Computed values

* Co2 Ge2 Y1 (I4/mmm), non-spin-polarized: r²SCAN density 7.53 g/cm³, states at Fermi level 0.467 per eV per atom
* BiInS3 (P21/m): QSGW with the vertex band gap by QSGW with the vertex 2.03 eV, least direct gap by QSGW with the vertex 2.24 eV; vs lab value: BiInS3 (Pnma): band gap 1.3 eV (film, 500 nm, optical absorption)
* Co12 P7 Sc2 (P-6), (10-10)-oriented surface: r²SCAN (remark: on the CoP side of (10−10), with the saddle 0.44 eV below the gas) barrier to splitting gaseous NH3 in r2SCAN 0.00 eV
* Bi1 Ti2 Zr1 (Cmcm), (001)-oriented surface: r²SCAN surface energy 1.30 J/m2
* Hf5 N8 Sc3 (R-3m), ion: Cu, by: interstitial, directions: 1: a search for hops corrected in HSE06 (with a learned potential, which alone relaxed some or all structures) (remark: here with no correction for the supercell's size) migration barrier for interstitial Cu along the easiest path, by HSE06 1.55 eV
* C1 Ga2 Ti6 (P4/mmm): r²SCAN volume 15.2 Å³/atom
* Pd1 Y1 Zn1 (Pnma), neutral zinc monovacancy: r²SCAN change of the net moment by a vacancy 0.00 μB
* Hg1 La3 N1 (Pm-3m), (210)-oriented surface: r²SCAN work function 2.61 eV